With PBEsol, we obtain for LuYAl2O6 (R32) (+1.5% biaxial strain in the (10-10) plane, other dimensions held) (remark: doubtful: the cells may differ in a second way, such as a distortion that only some of them made, so their differences needn't come from the stated change) a total energy per atom referenced to zero strain of 4.940 meV per atom and an average in-plane normal stress (+ tensile, − compressive) of 5.926 GPa.
With PET-OMat-S (machine-learned potential), we obtain for Be5Pd (F-43m, no. 216) (under biaxial strain of +1% in the (110) plane) a total energy per atom referenced to zero strain of 1.892 meV per atom and an average in-plane normal stress (+ tensile, − compressive) of 3.338 GPa.
Calculations on SrBi2 (Cmcm, no. 63) with r2SCAN yield a density of 8.209 g/cm3, a mean nearest-neighbour (NN) spacing of 3.326 Å, an a-axis length of 4.947 Å, a b of 18.07 Å, a c lattice constant of 4.576 Å and an average distance from the Sr site to its 12 nearest neighbors of 3.715 Å.
With PBEsol, we obtain for BaCaTi2O6 (P4/mmm, no. 123) (at 12 gigapascals) (remark: doubtful) a directionally averaged hole effective mass (harmonic mean) of 1.110 m₀.
With PW91, we obtain for L12 TiCo3 (Pm-3m, no. 221) a theoretical E_gap of 0.00 eV.
With GFN1-xTB (tight binding), we obtain for NbMoSe4 (P-6m2, no. 187) a volume of 18.8 Å³ per atom.
Calculations on Zr2TiN3 (C2/m, no. 12) (under uniaxial strain of -2.4% in the [010] direction) with PBE yield an a-axis length of 16.64 Å, a b of 3.102 Å, a c lattice constant of 5.528 Å, a density of 6.730 g/cm3, a mean nearest-neighbour (NN) spacing of 2.207 Å and a shortest N–X distance (X in the first shell) of 2.153 Å.
With PBEsol, we obtain for BaPb2Sn3O9 (P4/mmm) (+4.5% uniaxial strain along [110]) a mean lateral strain ε_lat of -1.086 %.
With PBE, we obtain for Hf2GeSiS2 (P-4m2, no. 115) a formation energy from the elements of -1.09 eV/atom.
Calculations on SnO (Pmn21, no. 31) (under uniaxial strain of +0.5% in the [001] direction) with PET-OMat-S+D3(BJ) (machine-learned potential) (remark: without LO-TO splitting) yield an ω_max(Γ) of 465 cm-1.
With PBE, we obtain for La2AlLuO6 (Pm, no. 6) a density of 5.679 g/cm3, a mean nearest-neighbour (NN) spacing of 2.034 Å, an a-axis length of 5.863 Å, a b of 3.857 Å, a c lattice constant of 7.962 Å and a β (conventional cell) of 110.8 °.
With PET-OMat-S+D3(BJ) (machine-learned potential), we obtain for HfZrSnS6 (P3m1) (remark: without LO-TO splitting) an ω_max(Γ) of 361 cm-1.
Calculations on VNbSe4 (P-6m2) with PBE+D3(BJ) yield a magnetization M of 0.17 μB/atom.
With LDA, we obtain for Sb3AsSe3 (R3m, no. 160) (under uniaxial strain of -2.4% in the [1-100] direction) (remark: doubtful) a directionally averaged hole effective mass (harmonic mean) of 0.648 m₀.
Calculations on C15 ZrFe2 with MACE-MPA-0 (machine-learned potential) yield a volume of 14.7 Å³ per atom. As measured, it has a volume of 14.83 Å³/atom (diffraction).
Calculations on HfZr2TiO8 (P-4m2) with HSE06 yield a theoretical E_gap of 3.79 eV.
Calculations on ordered Mg0.4Cd0.6O (Imm2, no. 44) with PBE (remark: doubtful: it includes the strain energy of another functional's geometry) yield a formation energy from the elements of -1.58 eV/atom.
With HSE06, we obtain for ordered Sn0.75Si0.25O2 (Cmmm, no. 65) a theoretical direct band gap of 2.839 eV.
With r2SCAN, we obtain for NbMoC2 (Pmm2, no. 25) a mean density of states in a window of roughly ±0.2 eV centred on E_F of 0.611 states/eV per atom and an average band velocity magnitude at E_F of 3.680 10⁵ m/s.
Calculations on Y2HfTiO7 (Cm, no. 8) with PBE yield a volume of 15.7 Å³ per atom.
Calculations on MgGeZnO3 (P3m1, no. 156) with PBE yield an electron effective mass m* of 0.66 m₀.
Calculations on TiGe2 (I4/mmm, no. 139) with LDA yield a mean density of states in a window of roughly ±0.2 eV centred on E_F of 0.609 states/eV per atom and an average band velocity magnitude at E_F of 4.582 10⁵ m/s.
With PBE+D3(BJ), we obtain for CaAgAs (P-62m) (-0.8% biaxial strain in the (0001) plane) a total energy per atom referenced to zero strain of 1.103 meV per atom and an average in-plane normal stress (+ tensile, − compressive) of -1.076 GPa.
Calculations on ordered Ta0.5Nb0.5Ru (P4/mmm, no. 123) (under biaxial strain of -3.6% in the (001) plane) with LAK yield an average in-plane normal stress (+ tensile, − compressive) of -13.94 GPa.
With Vashishta (force field), we obtain for wurtzite InP (P63mc, no. 186) (under uniaxial strain of +1.6% in the [1-100] direction) a volume of 26.0 Å³ per atom. In the lab, unstrained InP (F-43m) shows a volume of 25.03 Å³/atom (diffraction).
With HSE06@PBE, we obtain for alpha-WSnO4 (under biaxial strain of +2.4% in the (010) plane, other dimensions fixed) a theoretical E_gap of 2.67 eV. Experiment gives unstrained WSnO4 (α (orthorhombic), Pnna) a band gap of 1.7 eV (indirect, approximate).
With HSE06@PBE, we obtain for MgSiN2 (R3m, no. 160) a theoretical E_gap of 2.85 eV. Experiment gives MgSiN2 (Pna21) a band gap of 5.6 eV (X-ray emission and absorption).
Calculations on S (P3221) with PBEsol (remark: doubtful) yield a polycrystalline Poisson's ratio ν (Hill average) of 0.277, a v_L (polycrystal) of 3.569 km s⁻¹, an isotropic aggregate V_S of 1.981 km s⁻¹ and an elastic-constant Debye temperature T_D of 225.7 K. Experimentally, S (Fddd) has a Debye temperature of 180 K (calorimetric, from specific heat between half and 1.5 times theta). Experimentally, S (amorphous, glassy) has a Poisson's ratio of 0.379 (273 K).
Calculations on Cs2SeBr6 (Fm-3m) (+2.4% uniaxial strain along [111], other dimensions held) with PBEsol yield a mean nearest-neighbour (NN) spacing of 2.846 Å, a shortest Br–X distance (X in the first shell) of 2.580 Å and a longest Br bond length in the first coordination shell of 2.580 Å.
With PET-MAD-S 1.6 (machine-learned potential), we obtain for CdZnTe2 (P3m1) (+1.5% uniaxial strain along [11-20]) a softest optical mode frequency at q = 0 (negative if unstable) of 34.76 cm-1.
With PBEsol, we obtain for NbNiAl2 (Fm-3m, no. 225) (at 4.5 gigapascals) a density of 6.194 g/cm3, a mean nearest-neighbour (NN) spacing of 2.616 Å and an average distance from the Nb site to its 12 nearest neighbors of 2.751 Å.
With HSE06, we obtain for YCd4BiO4 (P4/mmm, no. 123) a theoretical E_gap of 0.00 eV.